TM predicts that Nb4B2SnS (space group P-6m2, #187) has a density of states within about 0.2 eV of the Fermi level of 0.406 states/eV per atom.
DFT-PBEsol predicts that Co3LuB2 (space group P6/mmm, #191) has a volume of 10 Å³/atom. In the lab, it shows a volume of 10.77 Å³/atom (diffraction).
DFT-PBEsol predicts that NiCoPd2Ca2P4 (space group C222, #21) has a net magnetic moment of 0.1 μB/atom.
DFT-PBEsol predicts that Li2GeSeTe (space group P2_1/m, #11) has a volume of 22 Å³/atom.
PET-OMAD-S (machine-learned potential) predicts that AlZnCuSc (space group F-43m, #216) has a lowest optical phonon at the zone centre (negative if imaginary) of 127.1 cm⁻¹.
PET-OMAD-S (machine-learned potential) predicts that MgZnIn4O8 (space group F-43m) (-2.25% uniaxial strain along [111]) has a volume of 13 Å³/atom.
DFT-PBEsol gives ordered YSc0.5In0.5N2 (space group P4/mmm, #123) (under biaxial strain of -1% in the (001) plane) a lowest optical phonon at the zone centre (negative if imaginary) of -202.4 cm⁻¹.
SevenNet-0 (machine-learned potential) predicts that ordered ZnS0.4Se0.2Te0.4 (space group Cm, #8) (under biaxial strain of -1% in the (001) plane) has a lowest optical phonon at the zone centre (negative if imaginary) of 44.50 cm⁻¹.
DFT-HSE06 gives Al4Ni2ScCa (space group Amm2, #38) a computed band gap of 0.0 eV.
SCAN predicts that Cd2Ir (space group Fm-3m, #225) has a formation energy of 0.4 eV/atom.
HSE12 gives CdSe (space group Fm-3m) (-1% biaxial strain in the (001) plane) (remark: doubtful) a computed band gap of 0.7 eV. Experiment gives unstrained CdSe (wurtzite, P63mc) a band gap of 1.75 eV (300 K).
DFT-PBEsol predicts that CuCr2MnN (space group P4/mmm, #123) has a volume of 10 Å³/atom.